First-principles data

compound	symmetry	case	method	remark	cell volume per atom [Å³ per atom]	measured
Ga2PSb	R3m	at 8 GPa	MACE-MPA-0 (machine-learned potential)	-	22.6	-
ZrMoN₂	P6̄m2, No. 187	ε_biax = +0.5% in the (0001) plane	vdW-DF-cx	-	12.8	-
HfSnSe4	P-3m1	at 6 GPa	PBE+D3(BJ)	-	22.1	-
La₃Si₂F	P4̄m2, No. 115	-	GGA-PBEsol	-	26.4	-
ordered MoSe₁.₂₅Te₀.₇₅	Pm, No. 6	ε_biax = -1.5% in the (001) plane	r²SCAN+D3(BJ)-ATM	-	22.3	-
zinc-blende ZnS	F4̄3m, No. 216	-	r²SCAN+D3(BJ)	-	19.1	volume = 19.09 Å³/atom (diffraction)
ScBiFe2O6	R3	-	PET-OMat-S (machine-learned potential)	-	12.1	-
YScN2	Cm	-	DFT-LDA	-	12.4	-
Li₂TaNbO₆	C2, No. 5	+2% [010] uniaxial strain	MACE-MPA-0+D3(BJ) (machine-learned potential)	-	12.1	-
AuGa3	Amm2	-	GGA-PBE	-	18.9	-
Eu₂ZnGa₆Pb₄	I4/mmm, No. 139	-	PBE+U	-	26.2	-
BiSi3	Im-3m	-	r2SCAN meta-GGA	-	20.9	-
InAlMgO₄	R3m, No. 160	-	GGA-PBE	-	11.5	-
PtNiSi₂	Pm, No. 6	-	GGA-PBEsol	-	13.4	-
ordered TaGe₀.₅Si₁.₅	Amm2, No. 38	-	BLYP	-	16.0	-
rutile NbO₂	P4₂/mnm, No. 136	external pressure of 6 GPa	revTPSS	doubtful: the pseudopotential, basis or grid may have caused an error	11.9	NbO2 (I41/a) at ambient pressure: volume = 11.69 Å³/atom (diffraction)
InGaN2	P-4m2	-	GGA-PBEsol	-	13.5	-
YSc2InN4	I4/mmm	-2.4% uniaxial strain along [110]	SevenNet-0 (machine-learned potential)	-	12.7	-
FeTeSe	Pmn2₁, No. 31	-	GGA-PBE	-	19.5	-
AlCu	P1̄, No. 2	+1% [001] uniaxial strain	r2SCAN meta-GGA	-	13.7	unstrained AlCu (C2/m): volume = 14.03 Å³/atom (diffraction)
InSc2N3	P-3m1	-	DFT-LDA	-	11.4	-
MnFe₂Co	P2/m, No. 10	ε_biax = +1% in the (001) plane	PET-OMat-S (machine-learned potential)	-	11.5	-
CuMnRh₂F₁₂	P1̄, No. 2	-	PET-OMat-S (machine-learned potential)	not the ground state	13.0	-
BaCd₂CSe	P3m1, No. 156	ε_biax = -1% in the (0001) plane	GGA-PBE	-	24.1	-